Ca5B3O9F (Cm, #8) / DD-RSH-CAM / theoretical band gap: 8.45 eV
Rb2CuAgZn2Se4 (C2/m, #12), -1.6% axial strain in the [100] direction / DFT (PBEsol) / lowest zone-center optical phonon frequency (negative if imaginary): 14.86 cm^-1 / mean high-frequency relative permittivity: 5.861 / directionally averaged long-wavelength refractive index: 2.421
TaNb2Te6H3 (Cm, #8) / rVV10 / arithmetic mean of the Voigt and Reuss shear moduli: 26.44 GPa / VRH Young's modulus: 66.08 GPa / ν_VRH: 0.250
Li2PdSb (F-43m, #216) / r2SCAN-L / D(E) averaged from about 0.2 eV below to about 0.2 eV above EF: 0.330 states/eV per atom / average Fermi velocity: 7.667 10⁵ m/s
ordered MgSn0.5Ge0.5N2 (Pmn21, #31), uniaxially strained by -1.5% along [100], zero transverse strain / r2SCAN+D3(BJ)-ATM / theoretical Eg^dir: 2.017 eV
ordered Mg0.5Cd0.25Zn0.25S (R3m, #160) / r2SCAN+D3(BJ) / electron effective mass m*: 0.30 m_0
AgCu2AsSe4 (I-42m, #121), in the unit cell of AgCu2AsS4 / r2SCAN meta-GGA (remark: without LO-TO splitting) / highest phonon wavenumber at q = 0 (without LO–TO splitting): 306 cm^-1
SrCaTi2SnO8 (Cm, #8) / DFT (PBEsol) / highest Γ-point phonon frequency of the simulation cell: 669.1 cm^-1
Ca2NbO4 (I4/mmm, #139) / HSE06 hybrid DFT / theoretical band gap: 0.00 eV
TaIrAl (P-62m, #189) / MS1 / average volume per atom: 15.3 Å³ per atom
ordered K2S0.5Se0.5 (C2/m, #12) / DFT-LDA / electron effective mass m*: 0.25 m_0
AuZn (Pnma, #62) / MACE-MPA-0 (machine-learned potential) / average volume per atom: 17.5 Å³ per atom; vs observed: AuZn (Pm-3m): volume = 15.48 Å³/atom (diffraction)
Ga5N4P (R3m) / DFT (PBEsol) / D(E) averaged from about 0.2 eV below to about 0.2 eV above EF: 0.058 states/eV per atom
RaCd2Sb2 (P-3m1, #164), at p = 6 GPa / r2SCAN-L / average volume per atom: 30.4 Å³ per atom
Ba6HfO8 (Fm-3m, #225), at p = 4 GPa / DFT-LDA / mean high-frequency relative permittivity: 3.998 / directionally averaged long-wavelength refractive index: 2.000 / linear birefringence (e-ray index minus o-ray index): 0.000
Mg2LiInSe4 (Cm) / PET-MAD-S 1.6 (machine-learned potential) / arithmetic mean of the Voigt and Reuss shear moduli: 16.78 GPa / VRH Young's modulus: 44.15 GPa / ν_VRH: 0.316 / isotropic aggregate VP: 4.032 km s⁻¹ / transverse elastic wave velocity in the polycrystal: 2.092 km s⁻¹ / Debye temperature from elastic wave velocities: 234.3 K
CIN (R3m, #160) / HSE06+D3 / lowest zone-center optical phonon frequency (negative if imaginary): 142.4 cm^-1
TaNbPt2S6Se2 (Cm) / r2SCAN+D3(BJ) / D(E) averaged from about 0.4 eV below to about 0.4 eV above EF: 0.406 states/eV per atom / highest Γ-point phonon frequency of the simulation cell: 414.8 cm^-1 / alloy formation enthalpy from the Pm parent compounds NbPtS3Se and TaPtS3Se: -0.378 meV atom⁻¹
ordered Al0.5Ga0.5N (P-4m2, #115) / HSE06 hybrid DFT / theoretical band gap: 4.08 eV
GeSi2 (I-4m2, #119), ε_biax = -3% in the (001) plane / DFT (PBEsol) / energy relative to the unstrained structure: 19.77 meV atom⁻¹ / avg. in-plane stress (+ = tension): -5.214 GPa
AuGe2SiP4 (Fmm2, #42) / SevenNet-0 (machine-learned potential) / average volume per atom: 21.0 Å³ per atom
CaAuAl (P-62m, #189) / HSE06 hybrid DFT / theoretical band gap: 0.00 eV
Tl3PS3 (R3m) / PET-OMat-S (machine-learned potential) / lowest zone-center optical phonon frequency (negative if imaginary): 25.84 cm^-1
CoB2 (P63/mmc, #194) / r2SCAN meta-GGA / D(E) averaged from about 0.2 eV below to about 0.2 eV above EF: 0.396 states/eV per atom